Calculations on PbPtF6 (R-3) with HSE yield a computed band gap E_g of 4.1 eV.
Calculations on manganous fluoride (I4/m) with r2SCAN+U yield an atomic volume of 17 Å³/atom. Measurements on MnF2 (P42/mnm) find a volume of 13.11 Å³/atom (diffraction).
With GGA-PBE, we obtain for Sc2MgAl2Si2 (C2/m) a theoretical density of 2.96 g/cm³, a cohesive energy of 4.16 eV per atom and a density of states at the Fermi level of 0.37 per eV per atom.
With r2SCAN+rVV10, we obtain for ordered Rb0.2K0.8Cl (I4/m) a magnetization M of 0.0 μB per atom.
Calculations on Ag3CaMn4O12 (Im-3) with GGA-PBE yield an atomic volume of 10 Å³/atom.
Calculations on Li5AlSi (R3m) with GGA-PBE yield an atomic volume of 15 Å³/atom.
With GGA-PBE, we obtain for SrMgSi2O6 (C2/c) an atomic volume of 12 Å³/atom.
With r²SCAN, we obtain for MoNi (P21/m) (ISPIN = 1) a bulk elastic modulus of 258 GPa.
Calculations on elpasolite Cs2KAlF6 with r²SCAN yield a computed min. direct gap of 7.97 eV.
With HSE, we obtain for LiScSiO4 (Cmcm) a computed min. direct gap of 5.37 eV.
With r²SCAN, we obtain for BaPtZn (P63/mmc) an atomic volume of 26 Å³/atom.
With r²SCAN, we obtain for BeSiBN3 (Cc) an enthalpy of formation of -1.3 eV per atom.
With GGA-PBE, we obtain for YAB (yttrium aluminium borate) a magnetization M of 0.0 μB per atom.
With r2SCAN+rVV10, we obtain for Ir3Te2I5 (P-1) an atomic volume of 30 Å³/atom.
With r2SCAN+rVV10, we obtain for Rb3TiS3Br (P21) (ISPIN = 1) a theoretical density of 3.20 g/cm³ and a cohesive energy of 3.89 eV per atom.
With GGA-PBE, we obtain for Ti8N (P-3m1) an enthalpy of formation of -0.4 eV per atom.
With r²SCAN, we obtain for CaEu4O5 (I4/m) an atomic volume of 16 Å³/atom.
Calculations on AgFe2OF5 (Imma) with r2SCAN+U yield a theoretical density of 4.02 g/cm³ and an energy above the convex hull of competing phases of 84 meV per atom.
With r2SCAN+U, we obtain for BaCoF6 (R-3m) a F2 release energy of 1.40 eV per molecule and a relative mass loss Δm/m_0 for the first F2 release step of 6.1 %.
Calculations on Ra2ScNbO6 (Pma2) with HSE yield a computed band gap E_g of 3.6 eV.
With r²SCAN, we obtain for KRh2Te2 (I4/mmm) an enthalpy of formation of -0.5 eV per atom.
With r²SCAN, we obtain for Ni2Be3 (I4/mmm) a theoretical density of 5.62 g/cm³, an energy above the convex hull of competing phases of 10 meV per atom, a cohesive energy of 4.53 eV per atom and a density of states at the Fermi level of 0.39 per eV per atom.
Calculations on MgHfF6 (P4/mmm) with PBE0 yield a computed band gap E_g of 8.2 eV.
Calculations on LiRhGe (P4/nmm) with GGA-PBE yield a magnetization M of 0.0 μB per atom.